Computed values

r2SCAN+SOC run on InPd3 [Pmmn] finished: formation enthalpy = -0.49 eV/atom; vs lab value: InPd3 (I4/mmm): formation enthalpy -212.6 kJ/mol (powder, 320 K, liquid-tin solution calorimetry)
DFT (LDA) run on NiSrBaSbO6 [F-43m] finished: formation enthalpy = -2.21 eV/atom
r2SCAN+D3(BJ)-ATM run on Ba4SiCl4 [C2/m] finished: formation enthalpy = -2.11 eV/atom
DFT (LDA) run on InTiY2N [P4/mmm] (remark: doubtful: it includes the strain energy of another functional's geometry) finished: formation enthalpy = -1.10 eV/atom